DFT results

We ran hybrid DFT (HSE06) on Ti4O5 (I4/m) (-1% biaxial strain in the (100) plane) and found that its volume is 10 Å³ per atom.
When unstrained Sb2SeTe2 (R-3m) is measured, the volume is 30.32 Å³/atom (302 K, diffraction). When tetradymite-type Sb$_{2}$SeTe$_{2}$ (-1% biaxial strain in the (11-20) plane) is calculated with PET-OMAD-S+D3(BJ) (machine-learned potential), the volume is 28 Å³ per atom.
We ran SevenNet-l3i5 (machine-learned potential) on Ca$_{3}$CuN$_{2}$O (P4/mmm, No. 123) (+3% uniaxial strain along [001]) and found that its volume is 16 Å³ per atom.
We ran PET-OMAD-S (machine-learned potential) on MgHg$_{2}$Pb$_{2}$Se$_{5}$ (I-4m2, No. 119) and found that its volume is 32 Å³ per atom.